First-principles data

formula & space group & system & experiment & method & remark & result \\
\hline
Be3HgTe4 & P-43m & +3% biaxial strain in the (110) plane, other dimensions held & - & B3PW91 & - & theoretical energy gap 2.1 eV \\
CdZnSeTe & Pmm2, orthorhombic & - & - & PBEsol+D3(BJ) & - & V/N 27 A^3/atom \\
Ga₂AlAsSb₂ & P3m1, trigonal & uniaxially strained by +2.25% along [0001] & - & DFT (LDA) & - & softest optical mode frequency at q = 0 (negative if unstable) 46.52 cm-1 \\
TaW₃ & Immm, orthorhombic & +1% isotropic strain within the (001) plane & - & EAM (force field) & - & softest optical mode frequency at q = 0 (negative if unstable) 117.5 cm-1 \\
Cu₂ZnIn₂Se₃S₂ & Cm, monoclinic & - & - & DFT (PBEsol) & - & softest optical mode frequency at q = 0 (negative if unstable) 41.60 cm-1 \\
Ni₂InAuSn₂ & P-4m2, tetragonal & - & - & hybrid DFT (HSE06) & without LO-TO splitting & highest Γ-point phonon frequency 212 cm-1 \\
hcp silver & P6₃/mmc, hexagonal & - & - & SCC-DFTB (tight binding) & without LO-TO splitting & highest Γ-point phonon frequency 108 cm-1 \\
Ga₃PAsBi & Imm2, orthorhombic & - & - & DFT (r2SCAN) & - & ρ_calc 5.889 g/cm^3; mean nearest-neighbor separation 2.484 Å; unit-cell edge length a 4.109 Å; b lattice parameter 4.110 Å; unit-cell edge length c 17.50 Å; average Bi-site bond length (4 nearest neighbors) 2.665 Å \\
Ba₂Mg₃Si & R-3m, rhombohedral & - & - & hybrid DFT (HSE06) & - & theoretical energy gap 0.0 eV \\
CsAlC2S6 & R-3 & - & - & SevenNet-0 (machine-learned potential) & - & G_VRH 8.14 GPa; polycrystalline Young's modulus (Hill) 21.87 GPa; elastic modulus C11 44.08 GPa; elastic modulus C12 19.66 GPa; elastic modulus C13 12.73 GPa; elastic modulus C33 34.23 GPa \\
NiSn & Cmcm & - & NiSn (P63/mmc): volume = 18.18 Å³/atom (diffraction) & DFT (r2SCAN) & - & V/N 16 A^3/atom \\
HfNbN₂ & P-6m2, hexagonal & 1/1 superlattice & - & DFT (PBEsol) & - & K_0 305 GPa \\
tI16-B₂CO & - & at p = 5 GPa & - & DFT (PBEsol) & - & total (electronic + ionic) dielectric constant 11 \\
GdNi₄Sn & Cmmm, orthorhombic & - & - & DFT (PBEsol) & - & speed of sound (longitudinal, polycrystalline) 4.970 km/s; v_t (polycrystal) 2.615 km/s; Debye characteristic temperature from elastic data 354.1 K \\
KRbAl₂O₄ & I-4, tetragonal & - & - & r²SCAN+D3(BJ) & - & hole effective mass m_h* harmonically averaged over directions 1.938 m0; highest phonon frequency at q = 0 for the cell used in the calculation 881.6 cm-1; enthalpy of mixing ΔH_mix from the I-42d end members RbAlO₂ and KAlO₂ 5.933 meV/atom \\
SrAgSi₃ & I4mm, tetragonal & +1.2% isotropic strain within the (110) plane & - & DFT (PBEsol) & - & softest optical mode frequency at q = 0 (negative if unstable) 96.92 cm-1 \\
InSi₃C₃N & Pm, monoclinic & - & - & PBEsol on HSE06 bands+SOC & - & direction-averaged μ_e at room temperature 382.3 cm²/Vs; hole mobility μ_h at room temperature (averaged over directions) 56.19 cm²/Vs \\
ordered Ag₂Te₀.₂₅Se₀.₇₅ & P1, triclinic & - & - & DFT (PBEsol) & - & v_t (polycrystal) 1.305 km/s; Debye characteristic temperature from elastic data 162.5 K \\
NbNi₂Cu & P4/mmm, tetragonal & same cell size and shape as NbIr₂Cu & - & hybrid DFT (HSE06) & - & softest optical mode frequency at q = 0 (negative if unstable) 85.10 cm-1 \\
ordered MgS₀.₅Te₀.₅ & R3m, rhombohedral & - & - & DFT (PBEsol) & - & V/N 28 A^3/atom \\
Ag2CuSiTe4 & I-42m & +2% uniaxial strain along [001] & - & PET-OMAD-S (machine-learned potential) & - & strain-induced change in total energy 1.155 meV/atom; uniaxial stress (+ tensile, − compressive) 0.670 GPa \\
ordered HgSe₀.₇₅Te₀.₂₅ & R3m, rhombohedral & +2.4% biaxial strain parallel to (11-20), zero out-of-plane strain & - & PET-MAD-S 1.6 (machine-learned potential) & without LO-TO splitting & highest Γ-point phonon frequency 161 cm-1 \\
Ag2VPO6 & C2/m & -1% biaxial strain in the (010) plane & - & DD-r²SCANH & - & theoretical energy gap 3.7 eV \\
Na2AuF & R-3m & - & - & DFT (r2SCAN) & - & ρ_calc 6.782 g/cm^3; mean nearest-neighbor separation 2.458 Å; unit-cell edge length a 3.128 Å; average Na-site bond length (3 nearest neighbors) 2.277 Å \\
B₃N₂P & Imm2, orthorhombic & +3.6% isotropic strain within the (100) plane & - & BLYP & - & V/N 9 A^3/atom \\
RbHgF & P4/nmm, tetragonal & same cell size and shape as CsHgF & - & SCAN & - & theoretical energy gap 1.7 eV \\
Bi3SbO4F4 & Cm & - & - & rVV10 & without LO-TO splitting & highest Γ-point phonon frequency 556 cm-1 \\
ordered Cd₀.₅Zn₀.₅Te & Cm, monoclinic & - & - & hybrid DFT (HSE06) & - & mean nearest-neighbour (NN) distance of cadmium for a coordination number of 4 2.828 Å \\
IrGa2 & Immm & - & - & hybrid DFT (HSE06) & - & Debye characteristic temperature from elastic data 394.5 K \\
tungstenite (tungsten disulfide) & P6₃/mmc, hexagonal & +3% strain along [11-20], no Poisson relaxation & unstrained WS2 (P63/mmc): smallest direct gap = 1.97 eV (spectroscopic ellipsometry) & GFN1-xTB (tight binding) & doubtful: it relaxed to a cell whose proportions differ from the given one's by over 8% & theoretical lowest direct bandgap 1.901 eV \\
SrSnS2 & P4/mmm & on the lattice of CaSnS2 & - & PET-OMAD-S (machine-learned potential) & without LO-TO splitting & highest Γ-point phonon frequency 272 cm-1 \\
SrTaO₃ & Imma, orthorhombic & - & - & r²SCAN+rVV10 & - & density of states within about 0.4 eV of the Fermi energy 0.233 states/eV per atom \\